YSH (P6$_3$/mmc), (11$\bar{2}$0) biaxial strain, ε = -2% by PBEsol → softest optical mode frequency at q = 0 (negative if unstable) 136.8 cm⁻¹
CdMg$_3$SeTe$_3$ (R3m), under 2 GPa pressure by LDA → calculated direct gap E$_g$,dir 1.245 eV
Ir$_3$Ga (I4/mcm) by r2SCAN → electronic DOS in a window of about ±0.2 eV centered on the Fermi energy 0.739 states/eV per atom, Hill-averaged shear modulus G$_H$ 110.9 GPa, Young's modulus (Voigt–Reuss–Hill average) 296.3 GPa, elastic stiffness c11 461.6 GPa, elastic stiffness c12 220.1 GPa, elastic stiffness c13 224.2 GPa
Na$_2$Sc$_2$SeTe$_3$ (C2) by LDA → E$_f$ -1.04 eV atom⁻¹
CoPtF$_6$ (R$\bar{3}$), under 3 GPa pressure by vdW-DF-cx → cell volume per atom 11.2 Å3/atom [lab value: CoPtF6 (R-3) at ambient pressure: volume = 12.46 Å³/atom (diffraction)]
IrRhZn$_4$Si$_2$ (P$\bar{6}$m2) by PET-OMAD-S (machine-learned potential) → cell volume per atom 14.4 Å3/atom
SO3 (P21/c), +3% biaxial strain in the (010) plane by HSE06+D3(BJ) → softest optical mode frequency at q = 0 (negative if unstable) 33.63 cm⁻¹
BSeCl (Amm2) by SevenNet-l3i5+D3(BJ) (machine-learned potential) → cell volume per atom 25.5 Å3/atom
CsTaAs2 (I-42d) by rSCAN → E$_f$ -0.38 eV atom⁻¹
RhCuAl$_2$ (Fm$\bar{3}$m) by r2SCAN → electronic DOS in a window of about ±0.2 eV centered on the Fermi energy 0.335 states/eV per atom, mean Fermi velocity ⟨v$_F$⟩ 8.883 10⁵ m/s, Drude plasma energy ħω_p averaged over directions 7.484 eV, direction-averaged ρλ 8.166 10⁻¹⁶ Ω m²
NbNi$_2$ (Immm) by PBEsol → bulk modulus B$_0$ 220 GPa
CsAgHfF6 (P312), +6.75% shear strain between [1-100] and [11-20] by HSE12 → calculated energy gap 6.03 eV
hcp Cd (P63/mmc), -2.25% uniaxial strain along [11-20], other dimensions held by PBEsol → electronic DOS in a window of about ±0.2 eV centered on the Fermi energy 0.272 states/eV per atom, Drude plasma energy ħω_p averaged over directions 8.129 eV, direction-averaged ρλ 11.25 10⁻¹⁶ Ω m², strain energy per atom 3.640 meV/atom, longitudinal stress in uniaxial tension (+) or compression (−) -2.570 GPa
ordered GeS0.5Se0.5Te (P3m1) by HSE06 → electronic DOS in a window of about ±0.2 eV centered on the Fermi energy 0.585 states/eV per atom
BeHg$_2$TeSe$_2$ (Cmc2$_1$) by MACE-MPA-0+D3(BJ) (machine-learned potential) → polycrystalline shear wave velocity 1.569 km/s, Debye temperature (elastic) 177.0 K
Ca$_4$GeP (P4/mmm) by PBEsol → softest optical mode frequency at q = 0 (negative if unstable) 83.46 cm⁻¹, basal-plane resistivity due to electron-phonon scattering at room temperature 34.29 micro-ohm cm, c-axis resistivity due to electron-phonon scattering at room temperature 27.97 micro-ohm cm, electron-phonon coupling parameter 0.175, electronic mean free path ℓ at room temperature 10.09 nm
Al$_6$P$_5$As (C222), under 1 GPa pressure by M11-L → calculated direct gap E$_g$,dir 2.421 eV
CdZn4S3Te2 (R3m), +1.5% biaxial strain in the (11-20) plane by HSE06 → strain perpendicular to the (11$\bar{2}$0) plane -1.160 %
InBiSb2O6 (Pc) by WC → calculated energy gap 2.28 eV
Pt$_2$AgGa (P4/mmm) by HSE06 → bulk modulus B$_0$ 168 GPa
GaAl2P2Sb (Imm2) by PBEsol → calculated direct gap E$_g$,dir 0.672 eV
Hg$_4$Zn$_2$S$_3$Se$_3$ (P3m1), (0001) biaxial strain, ε = -2.25% by BEEF-vdW → calculated energy gap 0.00 eV
chalcostibite copper antimony disulfide (Pnma) by PBEsol → cell volume per atom 20.0 Å3/atom [lab value: volume = 20.70 Å³/atom (diffraction)]
AgIn$_4$AlSe$_8$ (P$\bar{4}$2m) by r2SCAN → cell volume per atom 28.5 Å3/atom